Crystal  Symmetry  Case  Theory  Remark  Result  experiment
InB₇N₈  P6̄m2, No. 187  -  PBE+D3(BJ)  doubtful  density of states within about 0.4 eV of the Fermi level 0.061 states/eV per atom  -
TaAl₂PO₈  P2, No. 3  -  PBEsol  -  formation energy -2.71 eV per atom  -
TaTe2  Pa-3  -  PET-OMAD-S (machine-learned potential)  doubtful: it includes the strain energy of another functional's geometry  formation energy 0.08 eV per atom  -
Li₂PBiO₆  R3, No. 146  -  HSE06  -  calculated band gap 2.91 eV  -
trigonal Te  P3221  -  PET-MAD-S 1.6 (machine-learned potential)  -  shear modulus (Hill average) 8.21 GPa; Young's modulus (Hill average) 21.35 GPa; elastic constant C11 22.61 GPa; elastic constant C12 9.06 GPa; elastic constant C13 17.69 GPa; elastic constant C33 45.56 GPa  shear modulus = 16.7 GPa (A8), Young's modulus = 41.4 GPa, C11 = 32.7 GPa (trigonal, single crystal), C12 = 9.1 GPa (single crystal), C13 = 25.7 GPa (trigonal, single crystal, 298 K), C33 = 72 GPa
CuAu-ordered Ga2AsSb  P-4m2  +2.4% biaxial strain in the (001) plane  LDA  -  volume 25.5 Å³ per atom  -
MnFe2Ni9  P4/mmm  +1.6% biaxial strain in the (001) plane  PBEsol  -  net magnetic moment 1.20 μB per atom  -
SnCs₂I₆ double perovskite  -  +1% uniaxial strain parallel to [001]  HSE06  -  calculated smallest direct gap 0.705 eV  -
In₅PAs₄  R3m, No. 160  -  r2SCAN  -  calculated smallest direct gap 0.221 eV  -
Co₃RuSi₄  R3, No. 146  (0001) plane strained biaxially by +2%, remaining dimensions unchanged  PBEsol  -  density of states within about 0.2 eV of the Fermi level 0.615 states/eV per atom; spin polarisation near the Fermi level -45.32 %; largest spin moment on one atom 0.270 μB; energy relative to the unstrained cell 14.12 meV/atom; mean in-plane stress, positive in tension 9.501 GPa  -
TaHf₂C₃  Immm, No. 71  -  PET-OMAD-S (machine-learned potential)  -  formation energy -0.96 eV per atom  -
PtTaSe₄  P2/m, No. 10  at 1 GPa  LDA  -  density of states within about 0.2 eV of the Fermi level 0.572 states/eV per atom  -
anduoite (RuAs₂)  -  -  PBE  -  shear modulus (Hill average) 105.2 GPa; Young's modulus (Hill average) 255.6 GPa; Poisson's ratio (Hill average) 0.215; longitudinal speed of sound in a polycrystal 6.000 km/s; transverse speed of sound in a polycrystal 3.615 km/s  -
BiSnSbSe₄  -  2D sheet  HSE06@PBE  doubtful  ionization potential 5.67 eV  -
AlMo₂N₃  Immm, No. 71  at 8 GPa  PBEsol  -  lattice constant a 2.808 Å; lattice constant b 4.109 Å; lattice constant c 9.457 Å; density 7.941 g/cm³; mean distance to the nearest neighbour 2.011 Å; mean distance from the Mo site to its 6 nearest neighbours 2.163 Å  -
In3Ga2PSb4  R3m  -  PET-OMAD-S (machine-learned potential)  -  elastic constant C44 19.80 GPa  -